Simulation summary

With DFT (PBE), we obtain for trigonal AlGa5N6 (#157) a ΔH_f of -0.6 eV per atom.

Calculations on orthorhombic BaCaHfZrO6 (#47) (external pressure of 3 GPa) with PET-MAD-S 1.6 (machine-learned potential) yield a volume per atom of 14 Å3/atom.

Calculations on monoclinic Ag2CuO3 (#15) (+3% uniaxial deformation along [100]) with DFT (PBEsol) yield a volume per atom of 13 Å3/atom.

With HSE06@PBE, we obtain for trigonal Cs2RbPb3I9 (#164) a calculated E_g^dir of 1.868 eV.

Calculations on tetragonal Cu2GaAlS4 (#82) (under biaxial strain of +2.25% in the (001) plane, other dimensions fixed) with vdW-DF2 yield a calculated E_g^dir of 0.640 eV.

Calculations on tetragonal NaSr2LaTi4O12 (#111) ((001) in-plane biaxial strain of -0.8%) with DFT (PBE) yield a calculated E_g^dir of 1.871 eV.

Calculations on monoclinic SnGe3S4 (#8) with BLYP (remark: doubtful: it includes the strain energy of another functional's geometry) yield a ΔH_f of -0.2 eV per atom.

With DFT (r2SCAN), we obtain for B2NAs (R3m) (on the lattice of B2NP) a DOS near E_F (about ±0.2 eV) of 0.052 states/eV per atom.

Calculations on orthorhombic AlB3N4 (#25) (external pressure of 0.5 GPa) with PBE0@PBE yield a calculated E_g^dir of 5.411 eV.

Calculations on Al2NP (P3m1) (+2.4% uniaxial strain along [1-100]) with DFT (PBEsol) (remark: doubtful: the k-mesh, or the interpolation on it, may be too coarse) yield a lowest optical phonon frequency at Γ (imaginary shown as negative) of 143.9 1/cm.

With DFT (LDA), we obtain for rhombohedral TaCu5 (#167) a ΔH_f of 0.2 eV per atom.

Calculations on hexagonal Al2B2As3P (#187) with PBE+D3(BJ) yield a volume per atom of 17 Å3/atom.

Calculations on tetragonal Sn2FeTaO6 (#123) with DFT (PBEsol) yield a volume per atom of 12 Å3/atom.

With DFT (PBEsol), we obtain for orthorhombic Ge2SiN4 (#74) ([001]–[100] shear strain: +3.6%) an average nearest-neighbour interatomic distance of 1.897 Å, a shortest Ge–neighbor distance in the first coordination shell of 1.860 Å and a maximum first-shell Ge–neighbour separation r_max of 1.992 Å.

Calculations on rhombohedral WMoS2Se2 (#160) with PBE+D3(BJ) yield a volume per atom of 19 Å3/atom.

With HSE06@PBE, we obtain for Mo4S5Se3 (P3m1) a calculated electronic band gap of 1.1 eV.

Calculations on monoclinic AgInCl4 (#12) ((100) in-plane biaxial strain of -1.5%) with PET-OMAD-S+D3(BJ) (machine-learned potential) (remark: without LO-TO splitting) yield a top zone-centre optical mode of 298 1/cm.

With DFT (PBE), we obtain for tetragonal Sr2ZrSnO6 (#123) (remark: doubtful) a hole effective mass m_h* harmonically averaged over directions of 1.195 m_e.

Calculations on tetragonal PtHg2 (#123) with PET-MAD-S 1.6 (machine-learned potential) yield a lowest optical phonon frequency at Γ (imaginary shown as negative) of 51.65 1/cm.

Calculations on tetragonal RuRhAl2 (#123) (+1% uniaxial deformation along [110]) with TPSS yield a DOS near E_F (about ±0.2 eV) of 0.425 states/eV per atom and a Fermi-surface average of v_F of 5.265 10⁵ m/s.

Calculations on orthorhombic CsCNS (#62) ((001) in-plane biaxial strain of -1%) with PBE+D3(BJ) (remark: doubtful) yield a hole effective mass m_h* harmonically averaged over directions of 4.030 m_e.

Calculations on SrCaHf2O6 (P4/mmm) (at 3 GPa) with MACE-MPA-0 (machine-learned potential) yield a volume per atom of 14 Å3/atom.

Calculations on CdP2SnS6 (R-3) (R-3 order with 100% unlike pairs) with optB88-vdW yield a m_e* of 0.49 m_e.

Calculations on cubic La3InC (#221) with DFT (PBE) yield a DOS near E_F (about ±0.2 eV) of 0.728 states/eV per atom.

Calculations on hexagonal TiS2 (#194) with rVV10 yield a volume per atom of 20 Å3/atom. Experimentally, TiS2 (C2/m) has a volume of 39.12 Å³/atom (diffraction).

Calculations on cubic RuSe2 with AM05 (remark: without LO-TO splitting) yield a top zone-centre optical mode of 284 1/cm.

Calculations on rhombohedral In2GaAlO6 (#146) with DFT (LDA) yield a calculated electronic band gap of 2.0 eV.

Calculations on hexagonal Sc2InGaO6 (#187) with DFT (PBEsol) yield a calculated electronic band gap of 2.3 eV.

Calculations on triclinic V2O5 (#2) ((100) in-plane biaxial strain of +3%) with hybrid DFT (HSE06) yield a calculated electronic band gap of 2.8 eV. When unstrained V2O5 (orthorhombic Pmmn) is measured, the optical gap is 2.08 eV (powder, 300 K, UV-vis diffuse reflectance).

Calculations on trigonal InGaN2 (#156) ([0001]–[1-100] shear strain: +3.6%) with HSE06@PBE yield a calculated E_g^dir of 1.317 eV. In the lab, In0.5Ga0.5N (alloy, wurtzite, P63mc) shows a band gap of 1.75 eV (film, 295 K, optical absorption).

Calculations on monoclinic Li5Mn2Fe5O12 (#5) with PBE+U yield a unit cell dimension a of 5.148 Å, a length of lattice vector b of 9.060 Å, a lattice parameter c of 10.01 Å and a lattice parameter β (conventional cell) of 101.4 degrees.

With GFN1-xTB (tight binding), we obtain for a 2D sheet of W3S5Se (uniaxial strain of +2.25% parallel to the shortest primitive vector) (remark: doubtful) a hole effective mass m_h* harmonically averaged over directions of 0.688 m_e.